## AgNi₂S₄ in Fd-3m
r2SCAN results
μ0M: 0.098 T
spin polarization of the density of states at the Fermi level: 95 %

## YFeCuSi2 in I-4m2
r2SCAN results
maximum local spin magnetic moment μ_spin within a sphere: 2.15 μB

## La₈As₃PTe₄ in R-3m
r2SCAN+rVV10 results
Fermi-level DOS projected onto Te 5p orbitals (per eV per Te atom): 0.072

## Tl₂Mn₂InSe₆ in C2/m
r2SCAN+rVV10 results
Drude plasma frequency: 2.04 eV
√⟨v_F²⟩: 3.47 ×10⁵ m/s
λ × ρ0: 45.2 ×10⁻¹⁶ Ω m²
ħω_p,min: 1.26 eV
highest plasma frequency ωp in any direction: 2.85 eV
resistivity scaling figure of merit ρλ for the best axis: 26.3 ×10⁻¹⁶ Ω m²

## V₆FePd in Pm-3
r2SCAN with spin–orbit coupling results
m_orb(Fe) for M ∥ a: 0.031 μB

## U2RuGa8 in P4/mmm
r2SCAN results
U 6d PDOS per atom integrated over occupied states: 3.2
centroid of the occupied U 6d PDOS (EF = 0): -3.06 eV
U 5f PDOS per atom integrated over occupied states: 2.9
centroid of the occupied U 5f PDOS (EF = 0): -0.83 eV
Ru 4d PDOS per atom integrated over occupied states: 7.5
centroid of the occupied Ru 4d PDOS (EF = 0): -2.35 eV

## ZnIn₂TiO₆ in R3
r2SCAN results
absolute value of eQV_zz/h at the titanium nucleus: 15.2 MHz
highest NQR transition frequency for Ti: 3.25 MHz

## Ca3Ir4Ge4 in I-43m
r2SCAN results
remark: metallic, and in good metals electrons carry most of the heat
Wiedemann–Franz estimate of κe at T = 300 K: 4.1 W/(m·K)
K/μ: 2.94
vl: 4.63 km s⁻¹
transverse speed of sound: 2.24 km s⁻¹
Debye velocity: 2.51 km s⁻¹
T_Debye: 277 K
minimal lattice thermal conductivity (k_min): 0.69 W/(m·K)
expt.: Debye temperature 235 K (polycrystal, calorimetric, relaxation calorimetry)

## AgIn₆Bi₂ in P2₁/c
r2SCAN+rVV10 results
first-neighbor distance r(Ag–In): 2.91 angstrom
first-neighbor distance r(Ag–Bi): 3.09 angstrom
distance between nearest indium atoms: 3.21 angstrom

## TiPd12Au3 in P4/mmm
r2SCAN results
total magnetic moment per atom: 0.05 μB/atom

## ordered Ba₀.₂₅Ca₀.₇₅Zn in P4/mmm
r2SCAN results
bulk modulus K: 31 GPa

## Sc4BBr3Cl2 in C2/m
r2SCAN results
Drude plasma frequency: 1.99 eV
√⟨v_F²⟩: 2.83 ×10⁵ m/s
λ × ρ0: 37.7 ×10⁻¹⁶ Ω m²
ħω_p,min: 0.62 eV
highest plasma frequency ωp in any direction: 3.26 eV
resistivity scaling figure of merit ρλ for the best axis: 14.5 ×10⁻¹⁶ Ω m²

## Ca₄Ga₂Sn₅ in P2/m
r2SCAN results
unscreened intraband plasma energy: 4.76 eV
smallest eigenvalue of the unscreened plasma frequency tensor: 2.94 eV
lowest-energy plasmon: 13.14 eV
−ε′/ε″ (633 nm): 0.66
solar energy absorption of an opaque layer: 29 %
T_lum (film thickness 10 nm): 24 %

## Ca₅Mg₃ in Cmmm
r2SCAN results
mean Bader charge on calcium atoms: 1.10 e
mean Bader charge on magnesium atoms: -1.83 e

## PuPb₂ in I4₁/amd
r2SCAN results
Fermi-level DOS projected onto Pu 6d orbitals (per eV per Pu atom): 0.35
Fermi-level DOS projected onto Pu 5f orbitals (per eV per Pu atom): 1.96
Fermi-level DOS projected onto Pb 6s orbitals (per eV per Pb atom): 0.041
Fermi-level DOS projected onto Pb 6p orbitals (per eV per Pb atom): 0.29

## KOs(PO₄)₂ in R-3
r2SCAN results
O 2p PDOS per atom integrated over occupied states: 5.0
occupied O 2p band center relative to the valence band maximum: -3.94 eV